Computed values

Y2CF2 [P-3m1] by PBEsol → volume 14.4 Å³/atom
cubic Ca$_2$ZnSn [Fm$\bar{3}$m], on the lattice of Ca2HgSn by LDA (remark: doubtful: the gap is so narrow that the bands may be crossed or inverted) → theoretical smallest direct gap 0.131 eV
chalcopyrite AGSe [I$\bar{4}$2d], +0.75% shear strain between [110] and [001] by PBEsol → theoretical band gap 0.23 eV; vs measured: unstrained AgGaSe2 (I-42d): band gap 1.8 eV (powder, optical band gap)
Cu2CdSiTe4 [Ama2] by mBJ → hole mass (harmonic mean over directions) 0.332 m_e, median energy of the optical transitions 3.941 eV
In2ZrSe3 [P21/m], -2.4% biaxial strain in the (010) plane by r²SCAN+rVV10 → longest distance from In to its first shell of neighbours 3.414 Å, strain normal to the (010) plane 0.846 %
tetragonal UCd [P4/mmm] by PET-OMat-S (machine-learned potential) → elastic constant C44 71.63 GPa, Poisson's ratio (Hill average) 0.212, longitudinal speed of sound in a polycrystal 3.191 km/s, transverse speed of sound in a polycrystal 1.930 km/s, elastic Debye temperature 226.3 K
cubic magnesium peroxide (MgO$_2$) [Pa$\bar{3}$] by TM → mean electron mass 1.91 m_e
monoclinic InGa$_4$P$_4$Sb [Cm] by r²SCAN → hole mass (harmonic mean over directions) 0.192 m_e